{"formula": "YHf2N3", "sg": "P-3m1", "case": "compare: mixture", "xc": "LDA", "DFT-LDA atomic volume [Å^3/atom]": 11.92, "LDA formation energy [eV/atom]": -2.133}
{"formula": "ScBC", "sg": "Cmcm", "case": "compare: mixture", "xc": "LDA", "DFT-LDA atomic volume [Å^3/atom]": 10.19, "LDA formation energy [eV/atom]": -0.582}
{"formula": "V5Ge3", "sg": "I4/mcm", "case": "compare: elements", "xc": "LDA", "DFT-LDA atomic volume [Å^3/atom]": 13.02, "LDA formation energy [eV/atom]": -0.436, "largest magnetic moment on any atom from DFT-LDA [μ_B]": 0.00, "lab value": "formation enthalpy = -331.8 kJ/mol, or -0.4299 eV/atom (tetragonal, 298 K); V5Ge3 (P63/mcm): volume = 14.23 Å³/atom (diffraction)"}
{"formula": "YNiSi", "sg": "Pnma", "case": "compare: structure", "xc": "LDA", "DFT-LDA atomic volume [Å^3/atom]": 16.06, "LDA formation energy [eV/atom]": -0.893}